Simulation summary

tetragonal Li4K4TeS3 [I4mm] | GGA-PBEsol | volume 23.2 Å³/atom
cubic YCu intermetallic [Pm-3m] | GGA-PBE | bulk modulus 72 GPa [experiment: bulk modulus 70.1 GPa (single crystal, from measured single-crystal elastic constants)]
cubic AuIn2 intermetallic [Fm-3m], biaxially strained by +1.6% in the (001) plane, cell otherwise fixed | GGA-PBEsol | resistivity from phonons at 300 K (in the basal plane) 8.136 μΩ cm | resistivity from phonons at 300 K (along c) 8.451 μΩ cm | electron-phonon coupling constant λ 0.411 | electrons' mean free path at 300 K 14.73 nm [experiment: unstrained AuIn2 (Fm-3m): resistivity 6.3 μΩ cm (273 K), resistivity 8 μΩ cm (295 K, quoted from Jan et al.)]
cubic BeTe (beryllium telluride) [F-43m] | GGA-PBE | volume 22.7 Å³/atom
fluorite-type NbH2 [Fm-3m], uniaxial strain ∥ [001]: +1.2% | r²SCAN | resistivity times mean free path, ρλ (in the basal plane) 8.416 10⁻¹⁶ Ω m² | resistivity times mean free path, ρλ (along c) 7.707 10⁻¹⁶ Ω m² | energy relative to the unstrained cell 0.685 meV/atom | uniaxial stress, positive in tension 2.312 GPa
ScInN2 [P4/mmm], -1% biaxial strain in the (001) plane | r²SCAN | volume 12.0 Å³/atom
zinc-blende GaP [F-43m] | GGA-PBEsol | bulk modulus 85 GPa [experiment: bulk modulus 89 GPa (cubic)]
β-Sn, under 2 GPa | GGA-PBEsol | lowest optical phonon at the zone centre (negative if imaginary) 46.27 cm⁻¹
CaCl2-type CaBr2 [Pnnm] | GGA-PBE | theoretical band gap 4.57 eV
tetragonal CaNi2Si2 (calcium nickel silicide) [I4/mmm], in the LaNi2Si2 lattice | r²SCAN | density of states within about 0.2 eV of the Fermi level 0.568 states/eV per atom | Drude plasma energy (mean over directions) 5.469 eV | Drude plasma energy (in the basal plane) 5.511 eV | Drude plasma energy (along c) 5.384 eV | resistivity times mean free path, ρλ (mean over directions) 9.757 10⁻¹⁶ Ω m² | resistivity times mean free path, ρλ (in the basal plane) 9.089 10⁻¹⁶ Ω m²
D022 TaAl3 [I4/mmm], -2.4% biaxial strain in the (110) plane | GGA-PBE | density of states within about 0.2 eV of the Fermi level 0.144 states/eV per atom
CuAu-ordered AlGaN2, under biaxial strain of +0.8% in the (001) plane | HSE | theoretical band gap 4.14 eV
Nb2AsC MAX phase [P63/mmc] | GGA-PBEsol | density of states within about 0.2 eV of the Fermi level 0.363 states/eV per atom
wurtzite BP [P6_3mc], under 6 GPa | GGA-PBEsol | theoretical band gap 0.68 eV [experiment: BP (F-43m) at ambient pressure: band gap 2.0 eV (298 K)]
cubic Li2CuSb (lithium copper antimonide) [F-43m] | GW (G0W0@PBE) | theoretical smallest direct gap 1.456 eV
hexagonal Ti2Mg intermetallic [P6_3/mmc], in the Ti2Ga lattice | GGA-PBE (remark: doubtful) | magnetic moment 0.16 μB/atom
cubic MgRbF3 | PET-MAD-S 1.6+D3(BJ) (machine-learned potential) | volume 13.2 Å³/atom
SrLi [Pm-3m] | GGA-PBEsol | density 2.144 g/cm³ | mean distance to the nearest neighbour 3.623 Å | lattice constant a 4.184 Å | mean distance from the Li site to its 8 nearest neighbours 3.623 Å
rutile HfO2 [P42/mnm] | mBJ | electron effective mass 0.88 m_e
NiSi3P4 [I-42m] | GW (G0W0@PBE) | theoretical band gap 0.50 eV
cubic WPtSi (tungsten platinum silicide) [F-43m] | GGA-PBEsol | lowest optical phonon at the zone centre (negative if imaginary) 176.5 cm⁻¹
CsCl-type CdSr | MACE-MPA-0 (machine-learned potential) | volume 33.9 Å³/atom [experiment: volume 32.07 Å³/atom (diffraction)]
tetragonal NbRuPtIr intermetallic [P4mm] | PET-MAD-S 1.6 (machine-learned potential) | formation energy -0.20 eV/atom
rock salt CaSe [Fm-3m], uniaxial strain ∥ [001]: +2% | GGA-PBEsol | longitudinal speed of sound in a polycrystal 4.939 km/s | transverse speed of sound in a polycrystal 2.959 km/s | elastic Debye temperature 330.9 K